Computed values

Hf2Ni (I4/mcm)
functional: OFR2
remark: doubtful: the average over energy may be far from the value at the Fermi level itself, and can even change the other way
density of states within about 0.4 eV of the Fermi level: 1.149 states/eV per atom

Ta3V8Au (P3m1)
functional: WC
density of states within about 0.4 eV of the Fermi level: 1.035 states/eV per atom

orthorhombic NbSe$_2$ (Cmcm, no. 63)
functional: rev-vdW-DF2
density of states within about 0.4 eV of the Fermi level: 0.743 states/eV per atom

Y8Sb3Te4S (R-3m)
functional: DFT-r2SCAN
density of states within about 0.4 eV of the Fermi level: 0.411 states/eV per atom

tetragonal TiAl$_2$ (I4/mmm, no. 139)
functional: mBEEF
density of states within about 0.4 eV of the Fermi level: 0.563 states/eV per atom

BaAg2BSe4 (I-42m)
functional: r²SCAN+rVV10
density of states within about 0.4 eV of the Fermi level: 0.328 states/eV per atom

hexagonal HfNiGa (P$\bar{6}$2m, no. 189)
functional: MS-B86bl
density of states within about 0.4 eV of the Fermi level: 0.392 states/eV per atom

Pd6Sb2P (P31m), neutral Pd vacancy (11-fold site), 27-atom cell
functional: OFR2
density of states within about 0.4 eV of the Fermi level: 0.509 states/eV per atom

monoclinic Ba$_3$Ga$_2$Si$_2$ (C2/m, no. 12)
functional: HISS
density of states within about 0.4 eV of the Fermi level: 0.295 states/eV per atom

tetragonal Ti$_2$NbZn (I4/mmm, no. 139)
functional: HISS
density of states within about 0.4 eV of the Fermi level: 0.650 states/eV per atom

Ca2Ni3GaSi4 (C222)
functional: mBEEF
density of states within about 0.4 eV of the Fermi level: 0.384 states/eV per atom

Sr3Ca3V4O14 (Cmmm)
functional: HSEsol
density of states within about 0.4 eV of the Fermi level: 0.227 states/eV per atom

Cu3Au-type MnPt$_3$
functional: PBEsol+SOC
density of states within about 0.4 eV of the Fermi level: 0.838 states/eV per atom
largest spin moment on one atom: 3.630 μB
largest orbital moment on one atom, in size: 0.021 μB
experimental value: ordered moment = 3.6 μB (for Mn, 77 K, neutron diffraction with magnetization)

TaNbCN (P63mc), neutral Nb-on-Ta antisite, 32-atom cell
functional: DFT-HSE06
density of states within about 0.4 eV of the Fermi level: 0.256 states/eV per atom

tetragonal Pd$_5$InGe (P4/mmm, no. 123), Cu$_\text{Pd}$ (12-fold site), 1 of 20 replaced
functional: DFT-r2SCAN
density of states within about 0.4 eV of the Fermi level: 0.271 states/eV per atom

HfZrN2 (P-6m2)
functional: mBEEF
density of states within about 0.4 eV of the Fermi level: 0.246 states/eV per atom